Calculated properties

Crystal & Space group & System & Functional & Remark & Result & expt. \\
\hline
NbFe4Al8 & I4/mmm & double counting: fixed, bands: pbesol, kelvin: 600 & PBEsol+DMFT at 600 K with a fixed double counting, paramagnetic & - & DMFT gap in the paramagnetic phase 0.0 eV; m*/m_band (DMFT) 2.43; Sommerfeld constant per formula unit calculated within DMFT 143.2 mJ/(mol K²); max. long-lived local moment mz (DMFT, PM phase) 0.93 μ_B; highest DMFT-calculated instantaneous local moment along the quantization axis 1.87 μ_B & - \\
W3Fe7Si2 & P3m1 & - & r²SCAN & the magnetic order is undecided & maximum local moment m_max 3.06 μ_B; μ_0M_s 0.00 T; unsigned degree of spin polarisation at EF 0.00 %; energy by which FM order is favored over the best competing order -2 meV per magnetic atom & - \\
CO2 (carbon dioxide) & R-3m & - & r2SCAN+rVV10 & - & ΔEf -1.37 eV per atom & - \\
Bi2SbSe5 & C2/m & - & r2SCAN+rVV10 & - & calculated smallest direct band-gap energy Eg,dir 0.84 eV & - \\
GeO2 (germanium dioxide) & Fd-3m & - & r²SCAN & - & electronic contribution to the dielectric constant from r2SCAN 3.41 & GeO2 (P42/mnm): electronic permittivity = 4.1 (in the basal plane) \\
LiCoRh2F12 & R-3 & - & r2SCAN+U+rVV10 & - & volume 11.6 Å³ per atom & - \\
Nb2VN3 & P63/mmc & j: 0.3, double counting: following, bands: r2scan, kelvin: 600 & r2SCAN+DMFT at 600 K with J = 0.3 eV & - & proportion of states on the magnetic ions at the poorer edge of the DMFT band gap, defined as 0 if the gap is absent or set by a broad band 0.00 % & - \\
SrBiCdFeO6 & Pc & - & r2SCAN+U & - & ΔEf -1.74 eV per atom & - \\